Simulation summary

We ran mTASK on BiInAsP (space group No. 160) (1 + 1 superlattice) and found that its calculated electronic band gap is 0.00 eV.

When ordered ZnSe₀.₅S₀.₅ (space group No. 115) (3 + 3 superlattice) is calculated with HSE, the reciprocal of the direction-averaged inverse hole effective mass is 0.407 m_0.

When an atomically thin sheet of NpO₂F₂ (two layers, parallel, O over F) is calculated with HSE03, the largest atomic spin magnetic moment is 1.122 Bohr magnetons.

When Sr2Pt6BC (space group P4mm) (1 + 1 superlattice) is calculated with PET-OMAD-S (machine-learned potential), the isotropic shear modulus μ (Hill approximation) is 55.12 GPa, the VRH Young's modulus is 148.7 GPa, the C11 is 222.7 GPa, the C12 is 146.5 GPa, the C13 is 125.1 GPa and the C33 is 237.8 GPa.

When Lu₂SbBi (space group No. 166) is calculated with PET-MAD-S 1.6 (machine-learned potential), the volume is 28.4 Å³ per atom.

When Ru₂NiAl (space group No. 225) is calculated with TM (remark: doubtful: it includes the strain energy of another functional's geometry), the formation enthalpy is -0.18 eV/atom.

We ran HSE on RbAgC₂ (space group No. 131) and found that its formation enthalpy is 0.35 eV/atom.

When AgAlS₂ (space group No. 156) is calculated with GGA-PBEsol, the volume is 17.9 Å³ per atom. In experiments on AgAlS2 (P3m1), the volume is 18.14 Å³/atom (diffraction).